hexagonal close-packed technetium | GGA-PBEsol | longitudinal velocity of sound 6.73 km s⁻¹ | transverse sound velocity vt 3.58 km s⁻¹ | Debye temp. 494 K [measured: longitudinal speed of sound = 6220 m/s (hcp, polycrystal, 298 K), transverse speed of sound = 3270 m/s, or 3.27 km/s (hcp, polycrystal, 298 K), Debye temperature = 411 K (A3)]
skutterudite Os4LaSb12 | vdW-DF3-opt2 | longitudinal velocity of sound 4.32 km s⁻¹ | transverse sound velocity vt 2.40 km s⁻¹ | Debye temp. 273 K [measured: Debye temperature = 270 K (single crystal, calorimetric, relaxation calorimetry)]
γ-CuI (F-43m) | GGA-PBE | longitudinal velocity of sound 3.24 km s⁻¹ | transverse sound velocity vt 1.64 km s⁻¹ | Debye temp. 178 K [measured: longitudinal speed of sound = 2.797 km/s (zincblende, single crystal, 300 K, Hill average of single-crystal constants, ultrasonic pulse), Debye temperature = 181 K (zincblende)]
cubic CoSe2 (Pa-3) | LDA | longitudinal velocity of sound 5.70 km s⁻¹ | transverse sound velocity vt 3.31 km s⁻¹ | Debye temp. 439 K [measured: Debye temperature = 345 K (calorimetric, low-temperature specific heat)]
EuRu4Sb12 (Im-3) | BLYP | longitudinal velocity of sound 4.08 km s⁻¹ | transverse sound velocity vt 2.26 km s⁻¹ | Debye temp. 251 K [measured: Debye temperature = 262 K (filled skutterudite, single crystal, calorimetric, fitted together with an Einstein mode)]
Ba6Ge25 (P4132) | PBE+D3 | longitudinal velocity of sound 3.63 km s⁻¹ | transverse sound velocity vt 2.05 km s⁻¹ | Debye temp. 233 K [measured: Debye temperature = 240 K (type-IX clathrate, heat capacity)]
hcp rhenium (P63/mmc) | BLYP | longitudinal velocity of sound 5.12 km s⁻¹ | transverse sound velocity vt 2.73 km s⁻¹ | Debye temp. 364 K [measured: longitudinal speed of sound = 5.36 km/s (298 K), transverse speed of sound = 2930 m/s (hcp), Debye temperature = 421 K (hcp, from elastic constants)]
wurtzite beryllium oxide (P63mc) | MS2 | longitudinal velocity of sound 12.1 km s⁻¹ | transverse sound velocity vt 7.37 km s⁻¹ | Debye temp. 1277 K [measured: longitudinal speed of sound = 12.157 km/s (wurtzite, 298 K, Hill average of single-crystal elastic constants, ultrasonic pulse), transverse speed of sound = 7.279 km/s (wurtzite, 298 K, Hill average of single-crystal elastic constants, ultrasonic pulse), Debye temperature = 1173 K (approximate)]